First-principles data

CaTiO₂F₂ [R3m, No. 160] was studied in SevenNet-0 (machine-learned potential), where its elastic stiffness coefficient c44 equals 80.78 GPa, its νH equals 0.395, its polycrystalline P-wave velocity equals 6.584 km s⁻¹, its transverse wave speed cT in a polycrystalline solid equals 2.745 km s⁻¹ and its θD^el equals 409.3 K. Ru₅Ni [P6̄m2, No. 187] was studied in SevenNet-0 (machine-learned potential), where its elastic stiffness coefficient c44 equals 29.84 GPa. Th2Zn [I4/mcm] was studied in PBEsol, where its elastic stiffness coefficient c44 equals 41.50 GPa, its νH equals 0.308, its polycrystalline P-wave velocity equals 3.244 km s⁻¹, its transverse wave speed cT in a polycrystalline solid equals 1.708 km s⁻¹ and its θD^el equals 192.7 K. Within PET-OMat-S (machine-learned potential), ThIrPb [P6̄2m, No. 189] is found to have an elastic stiffness coefficient c44 of 58.20 GPa, a νH of 0.320, a polycrystalline P-wave velocity of 3.590 km s⁻¹, a transverse wave speed cT in a polycrystalline solid of 1.847 km s⁻¹ and a θD^el of 213.7 K. Within MACE-MPA-0 (machine-learned potential), Sn3Si5 [R3m] is found to have an elastic stiffness coefficient c44 of 23.01 GPa, a νH of 0.339, a Vickers hardness (empirical model) of 3.870 GPa, a polycrystalline P-wave velocity of 5.120 km s⁻¹, a transverse wave speed cT in a polycrystalline solid of 2.527 km s⁻¹ and a θD^el of 286.3 K. fluorite-type tin dioxide [Fm3̄m, No. 225] was studied in PBE, where its elastic stiffness coefficient c44 equals 8.43 GPa and its νH equals 0.367. Experimentally, SnO2 (P42/mnm) has a Poisson's ratio of 0.29 (single crystal, Voigt-Reuss-Hill average of ultrasonic elastic constants). Within LDA, wurtzite InSb [P63mc] (remark: doubtful) is found to have an elastic stiffness coefficient c44 of 17.50 GPa, a νH of 0.303, a Vickers hardness (empirical model) of 3.179 GPa, a polycrystalline P-wave velocity of 3.577 km s⁻¹, a transverse wave speed cT in a polycrystalline solid of 1.902 km s⁻¹ and a θD^el of 195.8 K. Measurements on InSb (F-43m) find a Poisson's ratio of 0.298 (isotropic average of measured elastic constants), a longitudinal speed of sound of 3.7 km/s, a transverse speed of sound of 1.91 km/s (293 K) and a Debye temperature of 200 K (calorimetric, limit at 0 K). Measurements on InSb (zinc blende, F-43m) find a microindentation hardness of 225 kgf/mm² (20 g load, PMT-3 microhardness tester). Within PET-MAD-S 1.6 (machine-learned potential), lithium aluminum disulfide [P3m1, No. 156] is found to have an elastic stiffness coefficient c44 of 14.22 GPa. LiSbSe₂ [R3̄m, No. 166] was studied in PET-MAD-S 1.6 (machine-learned potential), where its elastic stiffness coefficient c44 equals 21.68 GPa, its νH equals 0.239, its polycrystalline P-wave velocity equals 3.724 km s⁻¹, its transverse wave speed cT in a polycrystalline solid equals 2.180 km s⁻¹ and its θD^el equals 252.4 K. ZrMoCN [R3m, No. 160] was studied in MACE-MPA-0 (machine-learned potential), where its elastic stiffness coefficient c44 equals 116.5 GPa. Within r2SCAN, fcc hafnium is found to have an elastic stiffness coefficient c44 of 72.43 GPa. VZr2CN2 [I4mm] was studied in MACE-MPA-0 (machine-learned potential), where its elastic stiffness coefficient c44 equals 107.5 GPa, its νH equals 0.260, its polycrystalline P-wave velocity equals 7.954 km s⁻¹, its transverse wave speed cT in a polycrystalline solid equals 4.533 km s⁻¹ and its θD^el equals 662.0 K. wurtzite gallium arsenide [P6₃mc, No. 186] was studied in CHGNet 0.3.0 (machine-learned potential), where its elastic stiffness coefficient c44 equals 0.75 GPa, its νH equals 0.404, its Vickers hardness (empirical model) equals 0.800 GPa, its polycrystalline P-wave velocity equals 2.560 km s⁻¹, its transverse wave speed cT in a polycrystalline solid equals 1.028 km s⁻¹ and its θD^el equals 120.2 K. In the lab, GaAs (F-43m) shows a Poisson's ratio of 0.25, a microindentation hardness of 7.5 GPa, a longitudinal speed of sound of 5.24 km/s and a transverse speed of sound of 3.35 km/s (300 K). In the lab, GaAs (zincblende, F-43m) shows a Debye temperature of 344 K (300 K). Within PET-OMat-S (machine-learned potential), PbSnSe₂ [P4/mmm, No. 123] is found to have an elastic stiffness coefficient c44 of 12.33 GPa, a νH of 0.292, a polycrystalline P-wave velocity of 3.327 km s⁻¹, a transverse wave speed cT in a polycrystalline solid of 1.804 km s⁻¹ and a θD^el of 195.1 K. Within MACE-MPA-0 (machine-learned potential), Co2ZrPt2 [I4/mmm] is found to have an elastic stiffness coefficient c44 of 40.03 GPa and a νH of 0.400. LaInOTe [R3m] was studied in MACE-MPA-0 (machine-learned potential), where its elastic stiffness coefficient c44 equals 14.37 GPa, its νH equals 0.339, its polycrystalline P-wave velocity equals 3.605 km s⁻¹, its transverse wave speed cT in a polycrystalline solid equals 1.778 km s⁻¹ and its θD^el equals 198.0 K. RuAl₅Cu [P6̄m2, No. 187] was studied in SevenNet-l3i5 (machine-learned potential), where its elastic stiffness coefficient c44 equals 30.06 GPa, its νH equals 0.376, its polycrystalline P-wave velocity equals 5.849 km s⁻¹, its transverse wave speed cT in a polycrystalline solid equals 2.608 km s⁻¹ and its θD^el equals 355.5 K. Within PET-MAD-S 1.6+D3(BJ) (machine-learned potential), PbCaF4 [R-3m] is found to have an elastic stiffness coefficient c44 of 34.38 GPa, a νH of 0.332, a polycrystalline P-wave velocity of 4.516 km s⁻¹, a transverse wave speed cT in a polycrystalline solid of 2.264 km s⁻¹ and a θD^el of 304.6 K. YScGe [I4/mmm] was studied in PET-OMat-S (machine-learned potential), where its elastic stiffness coefficient c44 equals 41.35 GPa. wurtzite InAs [P63mc] was studied in PBEsol (remark: doubtful), where its elastic stiffness coefficient c44 equals 20.47 GPa, its νH equals 0.311, its Vickers hardness (empirical model) equals 3.625 GPa, its polycrystalline P-wave velocity equals 3.960 km s⁻¹, its transverse wave speed cT in a polycrystalline solid equals 2.075 km s⁻¹ and its θD^el equals 226.9 K. When InAs (F-43m) is measured, the Poisson's ratio is 0.3, the longitudinal speed of sound is 4.2 km/s and the transverse speed of sound is 2.35 km/s. When InAs (sphalerite, F-43m) is measured, the Vickers hardness is 3.3 GPa and the Debye temperature is 249 K (0 K). InCuTa₂O₆ [R32, No. 155] was studied in MACE-MPA-0 (machine-learned potential), where its elastic stiffness coefficient c44 equals 34.13 GPa, its νH equals 0.318, its polycrystalline P-wave velocity equals 4.553 km s⁻¹, its transverse wave speed cT in a polycrystalline solid equals 2.352 km s⁻¹ and its θD^el equals 336.5 K. B2 MgSc was studied in WC, where its elastic stiffness coefficient c44 equals 55.51 GPa and its νH equals 0.259. Within MACE-MPA-0 (machine-learned potential), In2GaAlO6 [R3] is found to have an elastic stiffness coefficient c44 of 73.61 GPa, a νH of 0.307, a polycrystalline P-wave velocity of 6.752 km s⁻¹, a transverse wave speed cT in a polycrystalline solid of 3.561 km s⁻¹ and a θD^el of 530.0 K. Within PET-OMat-S (machine-learned potential), InGa2P2As [P3m1] is found to have an elastic stiffness coefficient c44 of 33.61 GPa, a νH of 0.254, a Vickers hardness (empirical model) of 5.644 GPa, a polycrystalline P-wave velocity of 4.981 km s⁻¹, a transverse wave speed cT in a polycrystalline solid of 2.859 km s⁻¹ and a θD^el of 329.3 K.